DFT results

V2TaAsS6 (Cm); PBE+D3(BJ); formation enthalpy -0.81 eV per atom
In6PSb5 (P-3m1); PET-OMAD-S (machine-learned potential); formation enthalpy 0.01 eV per atom
ordered MgSn0.25Si0.25Ge0.5O3 (P1); TPSS (remark: doubtful: it includes the strain energy of another functional's geometry); formation enthalpy -2.17 eV per atom
barium titanium telluride (BaTiTe3) (P6_3/mmc); DFT-LDA (remark: doubtful: it includes the strain energy of another functional's geometry); formation enthalpy -1.06 eV per atom
ordered Mg0.5Zn0.5Al2O4 (F-43m); PBE+D3(BJ) (remark: doubtful: it includes the strain energy of another functional's geometry); formation enthalpy -2.82 eV per atom
platinum palladium nickel germanide (PtPd2NiGe4) (Pm); GGA-PBEsol; formation enthalpy -0.47 eV per atom
hafnium zirconium tantalum nitride (Hf2Zr3TaN6) (P3m1); GGA-PBEsol (remark: doubtful: it includes the strain energy of another functional's geometry); formation enthalpy -1.81 eV per atom
ruthenium palladium aluminum iodide (RuPd4AlI2) (I4/mmm), two-dimensional (2D) nanosheet, 1 ML; GGA-PBE (remark: doubtful: it includes the strain energy of another functional's geometry); formation enthalpy -0.31 eV per atom
CsRbPdHgI6 (I-4m2); GGA-PBE; formation enthalpy -0.89 eV per atom
PtNiGeSi (Pmc2_1); r²SCAN; formation enthalpy -0.47 eV per atom
FeB-type TiSi; GGA-PBE (remark: doubtful: it includes the strain energy of another functional's geometry); formation enthalpy -0.76 eV per atom [measured: formation enthalpy -39.2 kcal/mol (298 K)]
PbSi2Ge3 (Imm2); r²SCAN (remark: doubtful: it includes the strain energy of another functional's geometry); formation enthalpy 0.13 eV per atom
rock-salt LaSb (Fm-3m); MACE-MPA-0 (machine-learned potential); formation enthalpy -1.28 eV per atom [measured: formation enthalpy -261.1 kJ/mol, or -1.353 eV/atom (300 K, direct-reaction isoperibol calorimetry)]
KFe2As2 (I4/mmm); GGA-PBE; formation enthalpy -0.29 eV per atom
Na3LiInVO6 (P1); GGA-PBEsol; formation enthalpy -1.94 eV per atom
indium gallium aluminum phosphide (InGa2Al3P6) (P31m); PBE+D3(BJ) (remark: doubtful: it includes the strain energy of another functional's geometry); formation enthalpy -0.44 eV per atom